First-principles data

Task: estimate the PBEsol result for a neutral Hg interstitial in HgTe [P3221] (under +2.25% of biaxial strain in the (0001) plane, 24-atom cell, Te-rich) (remark: doubtful).
Answer: formation energy 1.22 eV

Q: What does HSE06 give for a sheet of BN [P-6m2] (2 layers)?
A: The calculated band gap is 5.71 eV.
In experiments on BN (P-6m2), the optical gap is 5.83 eV (film, 1 layer, UV-vis absorption).

Task: estimate the HSE06 result for the (110) surface of zinc-blende InSb [F-43m] (4.6 Å film).
Answer: electron affinity 3.38 eV
As measured, it has an electron affinity of 4.59 eV (single crystal, (110) face, photoelectric threshold minus gap).

Q: What does PBE give for a neutral P vacancy in Cd2PI [P3m1] (36-atom cell, from the pure elements) (remark: doubtful)?
A: The formation energy is 0.68 eV.